Within DFT (PBEsol), Sc3InN (Pm-3m) (on the lattice of La3InN) is found to have a density of states within about 0.2 eV of the Fermi level of 0.783 states/eV per atom, a Drude plasma energy (mean over directions) of 2.137 eV and a resistivity times mean free path, ρλ (mean over directions) of 25.64 10⁻¹⁶ Ω m². Within DFT (PBEsol), ordered InSb0.75As0.25 (P-43m) is found to have a volume of 33.0 Å³ per atom. Within DFT-LDA, anatase (titanium dioxide) (under 7.5 GPa pressure) is found to have a volume of 10.6 Å³ per atom. In experiments on TiO2 (I41/amd) at ambient pressure, the volume is 11.37 Å³/atom (298 K, diffraction). Cu3Au-type Cu3Pt was studied in DFT-LDA (remark: doubtful: the cell isn't fully relaxed), where its density of states within about 0.2 eV of the Fermi level equals 0.458 states/eV per atom and its mean Fermi velocity equals 5.052 10⁵ m/s. ordered Mg0.5Zn0.5S0.5Se0.5 (P3m1) ((0001) plane strained biaxially by -1.5%) was studied in DFT (PBEsol), where its shear modulus (Hill average) equals 21.08 GPa, its Young's modulus (Hill average) equals 57.05 GPa, its elastic constant C11 equals 94.62 GPa, its elastic constant C12 equals 50.96 GPa and its elastic constant C13 equals 43.04 GPa. GaZr2 (I4/mcm) (lattice fixed to that of Zr2Ni) was studied in DFT (PBEsol), where its resistivity from phonons at 300 K (in the basal plane) equals 35.84 μΩ cm, its resistivity from phonons at 300 K (along c) equals 19.85 μΩ cm, its electron-phonon coupling constant λ equals 0.443 and its electrons' mean free path at 300 K equals 4.393 nm. Within DFT (PBE), rock-salt ScN (Fm-3m) (at 6 GPa) is found to have a density of states within about 0.2 eV of the Fermi level of 0.024 states/eV per atom. Within r2SCAN meta-GGA, W3Ru (Pm-3m) is found to have a density of states within about 0.2 eV of the Fermi level of 0.913 states/eV per atom, a mean Fermi velocity of 6.036 10⁵ m/s, a Drude plasma energy (mean over directions) of 8.084 eV and a resistivity times mean free path, ρλ (mean over directions) of 5.178 10⁻¹⁶ Ω m². Within r2SCAN meta-GGA, NiPdSi4 (P4/mmm) is found to have a lowest optical phonon at the zone centre (negative if imaginary) of 106.9 cm⁻¹. Within DFT (PBEsol), Al5RhTa2 (P4/mmm) is found to have a bulk modulus of 152 GPa. Within DFT (PBEsol), γ-titanium aluminide (P4/mmm) is found to have a lattice constant a of 2.797 Å, a lattice constant c of 4.031 Å, a density of 3.942 g/cm³ and a mean distance to the nearest neighbour of 2.797 Å. Experimentally, TiAl (tetragonal P4/mmm) has a = 2.826, c = 4.074 Å (phase in multiphase Dy-doped Ti-Al alloy, XRD Rietveld refinement). Experimentally, TiAl (γ, tetragonal, P4/mmm) has a density of 3.84 g/cm³. NaNCO (R3m) (under 4 GPa pressure) was studied in DFT (PBEsol), where its lowest optical phonon at the zone centre (negative if imaginary) equals 147.7 cm⁻¹. LuScInN3 (I4mm) was studied in DFT (PBEsol), where its electron effective mass equals 0.23 electron masses. Within optB86b-vdW, rutile germanium dioxide ((001) plane strained biaxially by +1.5%) is found to have a volume of 9.7 Å³ per atom. As measured, unstrained GeO2 (P42/mnm) has a volume of 9.22 Å³/atom (diffraction). Within DFT (PBEsol), Al2IrRh (P4/mmm) is found to have a lowest optical phonon at the zone centre (negative if imaginary) of 124.4 cm⁻¹, a resistivity from phonons at 300 K (in the basal plane) of 5.479 μΩ cm, a resistivity from phonons at 300 K (along c) of 5.797 μΩ cm, an electron-phonon coupling constant λ of 0.155 and an electrons' mean free path at 300 K of 57.17 nm. sodium azide (NaN3) (R-3m) was studied in r2SCAN meta-GGA, where its volume equals 14.2 Å³ per atom.